Computed values

## Co3Rh [P-6m2]
GGA-PBEsol results
formation energy per atom: 0.07 eV/atom

## RbAgAu6S4 [Cm], -2% uniaxial strain along [010]
GGA-PBE results
me*: 1.23 m0

## WReS4 [P-6m2], at 4 GPa
GGA-PBE results
theoretical band gap Eg: 0.00 eV

## CdZnSSe [P3m1], +1.5% biaxial strain in the (0001) plane
Stillinger-Weber (force field) results
average volume per atom: 24.2 Å³/atom

## Ge3Ti5 [P6_3/mcm]
GGA-PBEsol results
formation energy per atom: -0.77 eV/atom
lab value: formation enthalpy -558 kJ/mol (give or take 0.052, by the third law with an estimated entropy, at 298 K, by Knudsen effusion mass spectrometry)

## HfLa2O6Pb [R-3], under 1.5 GPa
PET-OMat-S (machine-learned potential) results
average volume per atom: 16.3 Å³/atom

## rhombohedral AlBiO3, uniaxial strain ε = -2.4% along [0001]
PW91 results
theoretical minimum direct energy gap: 3.025 eV

## GaInNb2S4Se4, 2D sheet
GGA-PBE results
mean nearest-neighbor separation: 2.450 angstrom
geometric thickness (center to center of the outermost atoms): 3.202 angstrom
cell length a: 7.263 angstrom
unit-cell parameter b: 13.41 angstrom
mean distance between the gallium site and the 6 closest atoms: 2.691 angstrom

## Cd2SSe [P3m1]
GGA-PBE results
lowest optical phonon frequency at Γ (imaginary shown as negative): 35.69 1/cm

## In6AlP7 [R3m]
revPBE+D3(BJ) results
formation energy per atom: -0.19 eV/atom

## Bi2Te3 (bismuth(III) telluride) [R-3m], +2% (0001) biaxial strain
GFN1-xTB (tight binding) results
average volume per atom: 30.5 Å³/atom
lab value: unstrained Bi2Te3 (R-3m): volume 33.95 Å³/atom (diffraction)

## TiCo6Ge4Si2 [P-6m2]
PET-OMat-S (machine-learned potential) results
formation energy per atom: -0.39 eV/atom

## Co3Fe4Pt [P4/mmm]
GGA-PBEsol results
net magnetization: 2.10 Bohr magnetons per atom

## Al12Ta [Im-3]
PET-OMat-S (machine-learned potential) results
average volume per atom: 17.3 Å³/atom

## AsGa5P4 [R3m]
GGA-PBE results
cell length a: 3.927 angstrom
lattice constant c: 48.09 angstrom
D_calc: 4.246 g/cm3
mean nearest-neighbor separation: 2.391 angstrom

## Mg3O4Sn, 2D sheet
SCAN results
remark: doubtful
E_vac − E_CBM: 2.85 eV

## AgAl2Ni [R-3m]
EAM (force field) results
remark: doubtful: it relaxed to a cell whose proportions differ from the given one's by over 8%
elastic stiffness c44: 27.50 GPa
ν (Hill average): 0.352
longitudinal wave velocity of the polycrystalline aggregate: 5.032 km s⁻¹
aggregate shear-wave velocity VS: 2.404 km s⁻¹
θD^el: 322.9 K

## Al5PAs4 [I-4m2]
PBE+D3(BJ) results
theoretical band gap Eg: 1.44 eV

## Ga2PdPt [P4/mmm]
GGA-PBEsol results
D_calc: 12.54 g/cm3
mean nearest-neighbor separation: 2.664 angstrom
cell length a: 3.087 angstrom
mean distance between the palladium site and the 8 closest atoms: 2.662 angstrom

## Tm12La3Co2Cu [P-62m]
GGA-PBE results
formation energy per atom: -0.05 eV/atom

## LaYO3 (lanthanum yttriate) [P3m1]
GGA-PBEsol results
remark: doubtful
hole eff. mass (directional harmonic avg.): 1.119 m0

## Sb2Se3 (antimony(III) selenide) [Pnma]
PBEsol+D3(BJ) results
hole eff. mass (directional harmonic avg.): 0.413 m0

## AsNa3Se4 [P-42_1c], +1.5% (001) biaxial strain
GGA-PBEsol results
cell length a: 7.386 angstrom
lattice constant c: 7.223 angstrom
D_calc: 3.876 g/cm3
mean nearest-neighbor separation: 2.590 angstrom
shortest Na nearest-neighbour distance: 2.973 angstrom
maximum first-shell Na–neighbour separation r_max: 3.719 angstrom

## Co2Fe3Rh [Pmma], uniaxial strain ε = +1.6% along [001]
MACE-MPA-0 (machine-learned potential) results
average volume per atom: 12.4 Å³/atom

## rock salt hafnium mononitride [Fm-3m]
PET-OMat-S (machine-learned potential) results
longitudinal wave velocity of the polycrystalline aggregate: 5.634 km s⁻¹
aggregate shear-wave velocity VS: 3.143 km s⁻¹
θD^el: 459.6 K
lab value: Debye temperature 421 K (calorimetric)

## TiN (titanium mononitride) [P6_3/mmc]
GGA-PBEsol results
average volume per atom: 9.6 Å³/atom
lab value: TiN (Fm-3m): volume 9.49 Å³/atom (diffraction)

## B6N5Sb [Cm]
PBE+D3(BJ) results
mean distance between the antimony site and the 3 closest atoms: 2.449 angstrom

## B2 caesium fluoride
vdW-DF-cx results
theoretical band gap Eg: 6.15 eV
lab value: CsF (rocksalt, Fm-3m): band gap 9.9 eV

## AlGaN3Y [Cm], uniaxial strain ε = +3% along [100]
mBJ results
me*: 0.79 m0

## FeNi [Pm-3m]
SevenNet-0 (machine-learned potential) results
formation energy per atom: 0.03 eV/atom

## SnCdSeTe [R3m], on the lattice of SnGeSeTe
LDA results
lowest optical phonon frequency at Γ (imaginary shown as negative): 68.48 1/cm

## Co5Ga2Ge3Ta2 [Cmcm]
GGA-PBE results
largest local magnetic moment (spin contribution): 0.000 Bohr magnetons